Computed values

According to PBEsol, trigonal ordered Sc0.5In0.25Al0.25N [#156] has a cell volume per atom of 13.5 A^3/atom.
At the r²SCAN level, trigonal magnesium zinc oxide (Mg2ZnO3) [#156] (at 6 GPa) shows a cell volume per atom of 11.3 A^3/atom.
At the LDA level, tetragonal bismuth orthophosphate [#88] shows a cell volume per atom of 11.3 A^3/atom. In the lab, BiPO4 (P21/m) shows a volume of 13.44 Å³/atom (diffraction).
At the r²SCAN level, tetragonal strontium rhodium arsenide (SrRh2As2) [#139] (+3.6% uniaxial strain along [001]) shows a cell volume per atom of 20.3 A^3/atom.
At the HISS level, trigonal gold chromium oxide (Au2CrO2) [#164] shows a cell volume per atom of 13.1 A^3/atom.
According to HSE06, orthorhombic intermetallic Ta3Co5 [#65] has a cell volume per atom of 12.8 A^3/atom.
According to HSE06, monoclinic Sc6N3S2O [#12] has a cell volume per atom of 13.2 A^3/atom.
At the PBEsol level, rhombohedral ordered K0.5Na0.5SrBr3 [#146] shows a cell volume per atom of 35.5 A^3/atom.
According to AM05, MgCd2AsClI2 [Pm] has a cell volume per atom of 35.1 A^3/atom.
According to MACE-MPA-0 (machine-learned potential), triclinic yttrium lutetium sulfide (YLu3S8) [#1] has a cell volume per atom of 22.2 A^3/atom.
According to SevenNet-0 (machine-learned potential), Cd4Hg2S3TeSe2 [Cm] (-3.6% biaxial strain in the (001) plane) has a cell volume per atom of 28.2 A^3/atom.
According to OFR2, rock-salt tantalum(IV) carbide [#225] (+4.5% uniaxial strain along [110]) has a cell volume per atom of 11.3 A^3/atom. Experimentally, unstrained TaC (Fm-3m) has a volume of 11.04 Å³/atom (diffraction).